Simulation summary

Task: estimate the SCAN result for indium(II) sulfide (space group I4/mcm, no. 140) (uniaxially strained by +2.25% along [110]).
Answer: computed lowest direct band-gap energy E_dir 0.487 eV
As measured, unstrained InS (orthorhombic, Pnnm) has a smallest direct gap of 2.58 eV (single crystal, 10 K, optical absorption).

Q: What does HSE06@PBE give for tetrabromostannane (space group P-43m, no. 215)?
A: The computed lowest direct band-gap energy E_dir is 3.071 eV.

Task: estimate the PBE0@PBE result for LiO4I (space group I41/a).
Answer: computed lowest direct band-gap energy E_dir 5.059 eV

Q: What does SCAN give for Zn6S3Se2Te (space group P3m1, no. 156)?
A: The computed lowest direct band-gap energy E_dir is 0.533 eV.

Q: What does PBE+rVV10L give for tetragonal CaTiO3 (space group I4/mcm) (+1% biaxial strain in the (001) plane)?
A: The computed lowest direct band-gap energy E_dir is 2.218 eV.
Experimentally, unstrained CaTiO3 (orthorhombic perovskite, Pnma) has a smallest direct gap of 3.5 eV (Gamma-Gamma, approximate).

Task: estimate the DFT (LDA) result for Os4GeSi3 (space group R3, no. 146) (under biaxial strain of +3% in the (11-20) plane).
Answer: computed lowest direct band-gap energy E_dir 0.283 eV

Task: estimate the DFT-HSE06 result for thallium lead triiodide (space group Pm-3m, no. 221) (at a pressure of 2 GPa).
Answer: computed lowest direct band-gap energy E_dir 0.852 eV
Experimentally, TlPbI3 (Cmcm) at ambient pressure has a band gap of 2.3 eV.

Task: estimate the DFT-PBE result for In2GaAl2P5 (space group R3m, no. 160) (under biaxial strain of -0.5% in the (10-10) plane).
Answer: computed lowest direct band-gap energy E_dir 1.229 eV

Task: estimate the PBE0@PBE result for Cd2Zn2S3Se (space group P3m1, no. 156) (under biaxial strain of -3% in the (0001) plane).
Answer: computed lowest direct band-gap energy E_dir 2.815 eV

Q: What does DFT-HSE06 give for rhombohedral lanthanum gallium oxide (uniaxially strained by +1.5% along [0001])?
A: The computed lowest direct band-gap energy E_dir is 5.172 eV.
Experimentally, unstrained LaGaO3 (Pnma) has a band gap of 4.4 eV.

Task: estimate the HSE06+D3(BJ) result for Zn2STe (space group P3m1, no. 156).
Answer: computed lowest direct band-gap energy E_dir 1.338 eV

Q: What does DFT-HSE06 give for TiSiC2 (space group P3m1, no. 156) (uniaxially strained by -1% along [0001])?
A: The computed lowest direct band-gap energy E_dir is 1.683 eV.

Q: What does DFT-PBE give for Ga2AlP3 (space group P3m1, no. 156) (under biaxial strain of +1% in the (0001) plane)?
A: The computed lowest direct band-gap energy E_dir is 1.497 eV.

Q: What does HSE06@PBE give for HfSiC2 (space group P3m1, no. 156)?
A: The computed lowest direct band-gap energy E_dir is 2.104 eV.

Q: What does PBE0@PBE give for CsO3Cl (space group R3m) (+0.75% biaxial strain in the (11-20) plane)?
A: The computed lowest direct band-gap energy E_dir is 7.857 eV.

Task: estimate the GW (G₀W₀@PBE) result for Ga2AlAs3 (space group P3m1, no. 156).
Answer: computed lowest direct band-gap energy E_dir 1.515 eV

Task: estimate the PBE0@PBE result for In3AlN4 (space group Pm, no. 6) (uniaxially strained by +2% along [100]).
Answer: computed lowest direct band-gap energy E_dir 1.853 eV

Q: What does GW (G₀W₀@PBE) give for Cu2Se (space group Pn-3m)?
A: The computed lowest direct band-gap energy E_dir is 2.194 eV.
Measurements on Cu2Se (α, Fm-3m) find a band gap of 1.25 eV.

Task: estimate the DFT-PBEsol result for a sheet of BiInSeTe2.
Answer: computed lowest direct band-gap energy E_dir 0.811 eV

Q: What does PBE0@PBE give for BeCd4Zn3Te8 (space group Pm, no. 6) (under biaxial strain of +2% in the (100) plane)?
A: The computed lowest direct band-gap energy E_dir is 2.496 eV.

Q: What does DFT-PBEsol give for Mg2Cd2SiGeO8 (space group Imm2, no. 44) (fixed Mg2Zn2SiGeO8 cell)?
A: The computed lowest direct band-gap energy E_dir is 2.357 eV.

Task: estimate the HSE06@PBE result for alpha-sodium aluminum dioxide.
Answer: computed lowest direct band-gap energy E_dir 7.126 eV

Q: What does HSE06@PBE give for α-GeTe (space group R3m) (-1.2% uniaxial strain along [0001]) (remark: doubtful: the step to a band edge, which was taken from another method's bands, may not hold here)?
A: The computed lowest direct band-gap energy E_dir is 0.697 eV.

Task: estimate the HSE06@PBE result for Ca3PbF8 (space group P4/mmm, no. 123) (shear strain of +3.6% between the [110] and [001] directions).
Answer: computed lowest direct band-gap energy E_dir 6.059 eV